Simulation summary

formula; space group; case; theory; remark; result; measured
cubic double perovskite AlNbO6Sr2; -; Cr-on-Nb substitution (Cr_Nb), sublattice concentration 1/4; TASK; doubtful: the run may have ended in a false, metastable or unconverged electronic or spin state; "computed widest gap near the Fermi level 1.793 eV; computed gap between filled and empty levels 0.000 eV"; -
Cu2InAlO4; Pmma; neutral Al vacancy, 32-atom cell; HSE06; -; "computed widest gap near the Fermi level 0.491 eV; computed gap between filled and empty levels 0.000 eV; net spin moment of the cell 3 μB; largest spin moment on one atom 0.305 μB"; -
Cs3H2F; Immm; -; HSE06; -; "computed widest gap near the Fermi level 3.833 eV; computed gap between filled and empty levels 3.833 eV"; -
Be2CsI5; C2, #5; -; HSE06; -; "computed widest gap near the Fermi level 4.889 eV; computed gap between filled and empty levels 4.889 eV"; -
O3TiV; R32, #155; neutral O monovacancy (v_O) (site 2 of 2), supercell size: 40 atoms; PBE0; -; "computed widest gap near the Fermi level 1.832 eV; computed gap between filled and empty levels 1.832 eV; net spin moment of the cell 0.000 μB; largest spin moment on one atom 2.382 μB"; -
Cu2I4Zn; I-42m, #121; neutral I monovacancy (V_I), supercell size: 35 atoms; PBEsol; doubtful; computed widest gap near the Fermi level 0.640 eV; Cu2I4Zn (I-42m): band gap 3.1 eV (film, optical absorption)
La3O3Sb; P-1, #2; Ge-on-Sb substitution (Ge_Sb), sublattice concentration 1/4; HSE12s; doubtful; "computed widest gap near the Fermi level 0.705 eV; net spin moment of the cell 0.000 μB; largest spin moment on one atom 0.000 μB"; -
RbKMg2Bi2; P4mm; Ca substituting for K, 1 in 4; PBEsol; -; "computed widest gap near the Fermi level 0.247 eV; computed gap between filled and empty levels 0.000 eV"; -
ordered Cs0.5Rb1.5ZnSn; Pm, #6; Li-on-Zn substitution (Li_Zn), sublattice concentration 1/8; r²SCANh; -; "computed widest gap near the Fermi level 0.406 eV; net spin moment of the cell 1 μB; largest spin moment on one atom 0.187 μB"; -
Y2Se3; C2/m; neutral Se vacancy (site 1 of 2), 30-atom cell; PBEsol; doubtful: the moment doesn't fit the electron count, so bands are partly filled on this k-mesh; "computed widest gap near the Fermi level 1.096 eV; computed gap between filled and empty levels 0.000 eV"; -
wolframite-type MgO4W; P2/c, #13; As-on-W substitution (As_W), sublattice concentration 1/8; HSE06; -; "computed widest gap near the Fermi level 2.949 eV; computed gap between filled and empty levels 1.345 eV; net spin moment of the cell 1 μB; largest spin moment on one atom 0.423 μB"; undoped MgO4W (wolframite, monoclinic, P2/c): band gap 4.06 eV
F6MgTi; R-3, #148; Sb-on-Ti substitution (Sb_Ti), sublattice concentration 1/4; LDA; -; "computed widest gap near the Fermi level 3.114 eV; computed gap between filled and empty levels 0.346 eV"; -
Ta2O5; Cmmm; -; HSE06@PBE; -; "computed widest gap near the Fermi level 3.977 eV; computed gap between filled and empty levels 3.977 eV"; Ta2O5 (Amm2): band gap 4.0 eV (powder, diffuse reflectance)
VSe2; -; I substituting for Se in a sheet, 12.5% I; r2SCAN; doubtful; computed widest gap near the Fermi level 0.433 eV; -
ordered Ge0.6Si0.4; Imm2, #44; Sn-on-Si substitution (Sn_Si) (site 2 of 4), sublattice concentration 1/20; PBE0-1/3; -; "computed widest gap near the Fermi level 1.891 eV; computed gap between filled and empty levels 1.891 eV"; Ge0.6Si0.4 (alloy, amorphous): optical gap 1.41 eV (film, hydrogenated alloy)
GeO5Sr3; P-43m, #215; Bi-on-Ge substitution (Bi_Ge), sublattice concentration 1/4; HISS; doubtful; computed widest gap near the Fermi level 1.932 eV; -